DFT results

[r2SCAN+rVV10] Zn(NH₂)F [I2₁2₁2₁, No. 24]: incompressibility = 27 GPa
[DFT-r2SCAN] YCo3Ga2 [Cmmm]: incompressibility = 122 GPa
[DFT-r2SCAN] W₃TcSi₈ (tungsten technetium silicide) [P4/mmm, No. 123]: incompressibility = 232 GPa
[DFT-r2SCAN] Zn₅Te₄Se [P2₁, No. 4]: incompressibility = 52 GPa
[DFT-PBEsol] TbMoSi (terbium molybdenum silicide) [Pmmn, No. 59]: incompressibility = 120 GPa
[DFT-r2SCAN] Ta₈Ni₃₃Te₈ (tantalum nickel telluride) [P4mm, No. 99]: incompressibility = 95 GPa
[r2SCAN+rVV10] wurtzite aluminum antimonide [P6₃mc, No. 186]: incompressibility = 57 GPa [experiment: AlSb (F-43m): bulk modulus 58.2 GPa]
[DFT-r2SCAN] Li₂BiNbO₆ (lithium bismuth niobium oxide) [R3, No. 146]: incompressibility = 121 GPa
[DFT-r2SCAN] La5RuS4 [I4/m]: incompressibility = 70 GPa
[DFT-r2SCAN] La₃Sc₂Al₃O₁₂ (lanthanum scandium aluminum oxide) [Ia3̄d, No. 230]: incompressibility = 158 GPa
[DFT-r2SCAN] MgHf₂TiN₄ (magnesium hafnium titanium nitride) [P4/mmm, No. 123]: incompressibility = 259 GPa
[DFT-r2SCAN] BiZnO₂Cl [P4mm, No. 99]: incompressibility = 68 GPa
[DFT-r2SCAN] NaAlSe₂ (sodium aluminum selenide) [Cc, No. 9]: incompressibility = 29 GPa
[r2SCAN+U] NiMnO₂ (nickel manganese oxide) [R3̄m, No. 166]: incompressibility = 185 GPa
[DFT-r2SCAN] Ta₁₁TcGe₂₄ (tantalum technetium germanide) [C222, No. 21]: incompressibility = 165 GPa
[r2SCAN+rVV10] sodium nitrate (NaNO₃) [Pnma, No. 62]: incompressibility = 32 GPa [experiment: NaNO3 (R-3c): bulk modulus 26.7 GPa]
[DFT-r2SCAN] Zr3Al [I4/mmm]: incompressibility = 99 GPa
[DFT-r2SCAN] NiFe₂AsTe₂ [Pm, No. 6]: incompressibility = 21 GPa
[DFT-r2SCAN] NaLi₂In₃Rh₄F₂₄ [R3̄, No. 148]: incompressibility = 45 GPa
[DFT-r2SCAN] intermetallic Ni₅Ir₂Zn [P4/mmm, No. 123]: incompressibility = 226 GPa
[DFT-r2SCAN] Y4N2Te3 [P21/c]: incompressibility = 59 GPa
[DFT-r2SCAN] TiCuSi (titanium copper silicide) [P6̄2m, No. 189]: incompressibility = 151 GPa
[r2SCAN+rVV10] NaCa4B3N6 [Im-3m]: incompressibility = 93 GPa
[r2SCAN+rVV10] In2HfO3 [Pnma]: incompressibility = 34 GPa
[DFT-r2SCAN] InTi₃N₂ (indium titanium nitride) [P6₃/mmc, No. 194]: incompressibility = 179 GPa
[DFT-r2SCAN] TiNb₂Co₂NiSi₃ [P2₁/c, No. 14]: incompressibility = 217 GPa
[DFT-r2SCAN] LaCeLuPN₅ [Fmmm, No. 69]: incompressibility = 178 GPa
[DFT-r2SCAN] intermetallic Pt₄InSn₃ [P6₃/mmc, No. 194]: incompressibility = 142 GPa
[r2SCAN+U] WO3 [P-421m]: incompressibility = 144 GPa [experiment: WO3 (P21/c): bulk modulus 27 GPa]
[DFT-r2SCAN] intermetallic CoRh₂Cd [Fm3̄m, No. 225]: incompressibility = 183 GPa
[r2SCAN+rVV10] Ba₃GaSb₃ (barium gallium antimonide) [Cmce, No. 64]: incompressibility = 34 GPa
[DFT-r2SCAN] Sr₃GaTe₄ (strontium gallium telluride) [R3̄m, No. 166]: incompressibility = 28 GPa